Task: estimate the LDA result for BiRuO3 [R3m].
Answer: energy of formation -1.2 eV per atom

Task: estimate the PBE0 result for KNaNiF4 [I4mm].
Answer: net moment 0.0 μB per atom

Q: What does PBE give for S2 Se2 Sn1 V1 [P-3m1] (remark: doubtful: it includes the strain energy of another functional's geometry)?
A: The energy of formation is -0.5 eV per atom.

Task: estimate the LAK result for Cd1 Pb1 Te2 [P-4m2].
Answer: volume 44 Å³ per atom

Q: What does LDA give for C4 Ge1 Pb5 [R3m] (at 1.5 GPa)?
A: The change in volume is -1.763 %.

Task: estimate the GFN1-xTB (tight binding) result for WMo3S8 [Imm2] (-2.25% biaxial strain in the (010) plane, other dimensions held) (remark: doubtful: it relaxed to a cell whose proportions differ from the given one's by over 8%).
Answer: theoretical band gap 1.5 eV

Task: estimate the GW (G0W0 from PBE) result for MgGeN2 [R3m] (at 5 GPa).
Answer: theoretical smallest direct gap 1.494 eV
Measurements on MgGeN2 (Pna21) find a band gap of 4.28 eV (film, optical transmittance).

Task: estimate the r2SCAN result for ordered Sn0.25Si0.75O2 [P2/m].
Answer: mean distance from the Sn site to its 6 nearest neighbours 2.013 Å

Q: What does PBE give for ordered Ta0.5Nb0.5Co2 [F-43m]?
A: The lattice constant a is 6.720 Å, the density is 11.16 g/cm³ and the mean distance to the nearest neighbour is 2.510 Å.

Q: What does LDA (VWN) give for ordered MnSe0.5Te0.5 [P-6m2]?
A: The mean Fermi velocity is 2.925 10⁵ m/s and the largest spin moment on one atom is 3.978 μB.

Q: What does PBE give for Ga2S3 [R-3c] (on the lattice of In2S3)?
A: The density of states at the Fermi level is 0.020 states/eV per atom.

Q: What does PBE give for O2 Pb1 Ru1 S1 [P4/mmm] (remark: doubtful)?
A: The largest spin moment on one atom is 0.169 μB.

Q: What does PBE give for Cd1 Mg5 O6 [P2/m]?
A: The mean distance from the Cd site to its 6 nearest neighbours is 2.299 Å.

Q: What does PBE give for ordered HgS0.75Se0.25 [P3m1]?
A: The bulk modulus is 47 GPa.

Q: What does PET-OMat-S+D3(BJ) (machine-learned potential) give for Cd2 Hg1 S3 [I-4m2] (+2% biaxial strain in the (001) plane, other dimensions held)?
A: The lowest optical phonon at the zone centre (negative if imaginary) is 33.88 cm⁻¹.

Task: estimate the PET-OMAD-S+D3(BJ) (machine-learned potential) result for Bi2 S6 Sb1 Sc1 [R3m] (remark: without LO-TO splitting).
Answer: top optical phonon 331 cm⁻¹

Task: estimate the LDA result for Al1 O6 Sc2 Y1 [P-6m2].
Answer: theoretical smallest direct gap 3.278 eV

Task: estimate the PBEsol result for Cl3 P1 Sr3 [Pm-3m].
Answer: static permittivity 10

Q: What does PBE give for La2TiAlS6 [P4/mmm]?
A: The volume is 21 Å³ per atom.

Task: estimate the PBE result for Nb1 O4 V1 [Pmma].
Answer: volume 18 Å³ per atom

Q: What does RPBE give for Pt1 Ru3 [Imm2] (+0.75% biaxial strain in the (001) plane)?
A: The density of states within about 0.2 eV of the Fermi level is 1.134 states/eV per atom and the mean Fermi velocity is 3.767 10⁵ m/s.

Task: estimate the PBE+D3(BJ) result for Re1 S1 Te1 [R3m] (at 6 GPa).
Answer: volume 18 Å³ per atom
Measurements on Re1 S1 Te1 (F-43m) at ambient pressure find a volume of 21.11 Å³/atom (296 K, diffraction).

Task: estimate the optB88-vdW result for Ag1 Lu2 Tl1 [Fm-3m] (at 3 GPa).
Answer: density of states within about 0.2 eV of the Fermi level 0.737 states/eV per atom and mean Fermi velocity 2.724 10⁵ m/s

Task: estimate the PBEsol result for O3 Tc1 [Pm-3m].
Answer: bulk modulus 231 GPa